DFT results

MgAgInSn intermetallic in F4̄3m by DFT-PBEsol → theoretical density 6.874 g/cm3, average nearest-neighbor distance 3.061 Å, lattice parameter along the a axis 7.070 Å, ⟨d_NN⟩ (In site, 8-fold coordination) 3.061 Å
Ba4BiSb in I4mm, -1% biaxial strain in the (001) plane by AM05 → E(ε) − E(0) 1.395 meV atom⁻¹, average of the two in-plane principal stresses (tension taken as positive) -0.493 GPa
CaZn₃O₄ (calcium zinc oxide) in Amm2 by DFT-PBE → theoretical density 4.562 g/cm3, average nearest-neighbor distance 2.024 Å, lattice parameter along the a axis 3.397 Å, length of lattice vector b 6.822 Å, cell length c 9.431 Å, ⟨d_NN⟩ (Ca site, 4-fold coordination) 2.186 Å
Ba2YInTe5 in Cmc21 by DFT-PBE → lattice parameter along the a axis 4.581 Å, length of lattice vector b 20.57 Å, cell length c 14.27 Å, theoretical density 5.516 g/cm3, average nearest-neighbor distance 3.042 Å; vs expt.: a = 4.514, b = 20.087, c = 14.093 Å (153 K, diffraction, on the paper's own axes)
CoCu₂Ni intermetallic in P3m1 by PET-OMat-S (machine-learned potential) → Hill shear modulus 65.23 GPa, Young's modulus E in the Hill approximation 173.2 GPa, second-order elastic constant C11 271.9 GPa, second-order elastic constant C12 138.9 GPa, second-order elastic constant C13 97.52 GPa, second-order elastic constant C33 296.0 GPa
K2NiF4-type Sr₂ZrO₄, (001)-plane biaxial strain: -4.5%, cell clamped out of plane by DFT-PBEsol (remark: doubtful) → reciprocal of the direction-averaged inverse hole effective mass 1.261 m_0
CoNiAl intermetallic in F4̄3m, lattice fixed to that of CoCuAl by DFT-PBEsol → magnetic moment 0.54 Bohr magnetons per atom
SbFeO3 in R3m, +1.5% uniaxial strain along [0001] by DFT-HSE06 → theoretical electronic band gap 3.25 eV
YVSe2Te2 in P-6m2 by DFT-r2SCAN → theoretical electronic band gap 0.00 eV
Ga₂Al₃Sb₄As in Imm2 by MACE-MPA-0 (machine-learned potential) → mean atomic volume 28.4 A^3/atom
LiBiF₆ (lithium bismuth fluoride) in R3̄ by DFT-PBE → m_e* 1.23 m_0
AlWMo₂ intermetallic in P2/m, (100) in-plane biaxial strain of +1.6% by DFT-PBEsol → mean atomic volume 15.5 A^3/atom
TiO₂ (anatase), (001) in-plane biaxial strain of +1.2% by Buckingham (force field) → mean atomic volume 11.5 A^3/atom; vs expt.: unstrained TiO2 (I41/amd): volume 11.17 Å³/atom (diffraction)
InGaPAs in Pc, P1 configuration, 50% heteroatomic pairs by DFT-PBE → theoretical density 4.832 g/cm3, average nearest-neighbor distance 2.459 Å, lattice parameter along the a axis 7.147 Å, length of lattice vector b 8.290 Å, cell length c 7.147 Å, lattice angle β of the conventional cell 109.5 degrees
9R-BaMnO₃ by DFT-PBEsol (remark: not the ground state) → mean atomic volume 12.7 A^3/atom; vs expt.: volume 12.93 Å³/atom (diffraction)
BaSrTi₂O₆ (barium strontium titanium oxide) in Amm2, [010], [001] shear strain component = +3.6% by DFT-PBE → E(ε) − E(0) 0.630 meV atom⁻¹, shearing stress 0.468 GPa
NbTa₂C₃ (niobium tantalum carbide) in P3̄m1 by DFT-r2SCAN → formation energy -0.72 eV per atom
BaSrZr2O6 in R3m by rSCAN → theoretical smallest valence-to-conduction band gap at the same k-point 3.801 eV
21R-SiC in R3m, (0001) in-plane biaxial strain of +1.6% by GFN1-xTB (tight binding) → reciprocal of the direction-averaged inverse hole effective mass 0.748 m_0; vs expt.: SiC (6H, P63mc): hole mass 1 m_e (p-type, Hall measurements)
rhombohedral BaTiO3 in R3m by PBEsol+U → mean atomic volume 12.7 A^3/atom; vs expt.: volume 12.85 Å³/atom (diffraction)
WTeS, isolated sheet by PET-OMAD-S (machine-learned potential) (remark: without LO-TO splitting) → ω_max(Γ) 390 cm⁻¹
TaPt2Te6 in C2/m, at 1.5 GPa by r2SCAN+D3(BJ) → longest Ta bond length in the first coordination shell 2.797 Å, dilatation ΔV/V -3.775 %
ordered InSb₀.₇₅P₀.₂₅ in P4̄3m by DFT-PBEsol → theoretical density 5.523 g/cm3, average nearest-neighbor distance 2.682 Å, lattice parameter along the a axis 6.360 Å, ⟨d_NN⟩ (In site, 4-fold coordination) 2.756 Å
rock-salt CsCl in Fm-3m, at 1 GPa by PET-MAD-S 1.6+D3(BJ) (machine-learned potential) (remark: without LO-TO splitting) → ω_max(Γ) 122 cm⁻¹; vs expt.: CsCl (Pm-3m): highest zone-centre phonon 101 cm⁻¹ (film, far-infrared transmission)
C in Fd-3m, -1% biaxial strain in the (001) plane by AIREBO (force field) → softest optical mode frequency at q = 0 (negative if unstable) 1624 cm⁻¹
BaPtZnGa intermetallic in R3m by DFT-PBEsol → DOS within ~0.2 eV of E_F 0.490 states/eV per atom, mean Fermi velocity ⟨v_F⟩ 5.513 10⁵ m/s
CsCuCl₃ (cesium copper chloride) in C222₁, (001) in-plane biaxial strain of -0.5% by BLYP+D3 (remark: doubtful: the gap is so narrow that the bands may be inverted) → m_e* 3.14 m_0
Ge2Bi3SbTe8, sheet, -3% biaxial strain in its plane by DFT-PBEsol → ionization potential 4.74 eV
GeSiO4 in Cmmm, +3% shear strain between [001] and [010] by DFT (LDA) → static ε_r 11.9
VNbC₂ (vanadium niobium carbide) in P6̄m2, external pressure of 5 GPa by PET-OMat-S (machine-learned potential) → mean atomic volume 10.3 A^3/atom
SnPb₃S₄ (tin lead sulfide) in Cmmm by DFT (LDA) (remark: without LO-TO splitting) → ω_max(Γ) 248 cm⁻¹
K₂AgI₃ (potassium silver iodide) in P3̄m1 by PET-MAD-S 1.6 (machine-learned potential) → formation energy -1.33 eV per atom